Q: What does PBEsol give for Nb2 O8 Sc1 Y1 (No. 3) (remark: doubtful)?
A: The CBM effective mass is 2.14 m0.

Task: estimate the PBE+D3(BJ) result for the ilmenite-type MgSnO3(0001) surface (4.7 Å film).
Answer: electron affinity 2.5 eV

Task: estimate the r2SCAN result for Fe substituting for Ti in delta-TiH2 (Fm-3m) (1 in 8).
Answer: substitution energy 2.2 eV

Q: What does PBE give for an As dopant on a Se site in Nb1 S1 Se1 (No. 164) (1 in 8)?
A: The N(E) within ~0.4 eV of EF is 0.714 states/eV per atom.

Q: What does HSE06 give for a slab cut parallel to the (110) plane of Ge1 Se2 (about 7 Å thick)?
A: The calculated band gap is 0.0 eV.

Q: What does PBE give for Fe2Pt3Pd3 (P4mm)?
A: The N(E) within ~0.4 eV of EF is 1.068 states/eV per atom, the spin polarization near the Fermi level is -37.34 % and the maximum local spin moment is 3.276 μ_B.

Q: What does PBEsol give for the Bi1 Mn1(10-10) surface (No. 194) (3.7 Å film) (remark: doubtful)?
A: The spin polarization near the Fermi level is -49.09 %.

Task: estimate the PBEsol result for the (11-20) surface of AgCuI2 (P3m1) (6.5 Å film).
Answer: ionization potential 5.4 eV

Q: What does PBE give for the Cr1 Mo3 N4(10-10) surface (No. 164) (7.4 Å film) (remark: doubtful)?
A: The WF is 4.7 eV.

Q: What does PBE+D3(BJ) give for a 2D slab of Mo1 Se4 W1 (No. 12) (1 layer)?
A: The orientationally averaged effective hole mass (harmonic average) is 0.547 m0.

Task: estimate the PBE0@PBE result for the Al1 Ga1 N2(11-20) surface (No. 156) (6.3 Å film).
Answer: electron affinity 3.0 eV

Task: estimate the LAK result for scotlandite (PbSO3) (remark: doubtful: it includes the strain energy of another functional's geometry).
Answer: formation energy -1.6 eV/atom
In the lab, PbSO3 (phase not stated) shows a formation enthalpy of -669.9 kJ/mol, or -1.389 eV/atom (298 K).

Q: What does PBEsol give for Cs2Ag2TiTe4 (P42/mcm)?
A: The cell volume per atom is 34 Å^3/atom.

Q: What does PBEsol give for the B2 N1 P1(11-20) surface (No. 160) (4.3 Å film)?
A: The mean distance to the closest neighbouring atom is 1.610 angstrom, the extent of the slab's atomic coordinates along the surface normal is 3.602 angstrom and the shortest interatomic contact is 1.447 angstrom.

Task: estimate the PBE result for the N1 Sr2(11-20) surface (No. 166) (7.6 Å film) (remark: doubtful: it includes the strain energy of another functional's geometry).
Answer: γ_surf 0.6 J m-2

Task: estimate the PBE+D3 result for the chalcopyrite ZnSnSb2(110) surface (4.4 Å film).
Answer: calculated band gap 0.6 eV
Experimentally, bulk ZnSnSb2 (I-42d) has a band gap of 0.4 eV.

Q: What does SevenNet-l3i5 (machine-learned potential) give for the Cd1 O1(001) surface (No. 225) (7.2 Å film)?
A: The γ_surf is 0.5 J m-2.
In experiments on Cd1 O1 (Fm-3m), the mean surface energy is 0.5 J/m² (rough surface enthalpy from heat of dissolution of powder, heat of solution calorimetry).

Q: What does PET-OMat-S+D3(BJ) (machine-learned potential) give for Ga2TeSe (P-6m2)?
A: The elastic constant C44 is 9.14 GPa.

Q: What does LDA give for the alpha-quartz GeO2(0001) surface (No. 154) (9.6 Å film)?
A: The ionization potential is 8.4 eV.

Task: estimate the WC result for the (11-20) surface of CrPtTe2 (P-3m1) (6.2 Å film).
Answer: calculated band gap 0.0 eV

Task: estimate the EAM (force field) result for Ta1 W7 (No. 115).
Answer: cell volume per atom 17 Å^3/atom

Q: What does MEAM (force field) give for the Al2 Pt1(100) surface (No. 140) (9.1 Å film)?
A: The γ_surf is 0.8 J m-2.

Q: What does PBE give for the Nb2 P3 Ta1(11-20) surface (No. 187) (10.0 Å film)?
A: The WF is 4.0 eV.

Q: What does PBE give for a neutral vacancy on the Hf sublattice (4-fold site) in Hf2 O8 Si1 Sn1 (No. 119) (48-atom cell, from the pure elements)?
A: The ΔEf is 16.4 eV.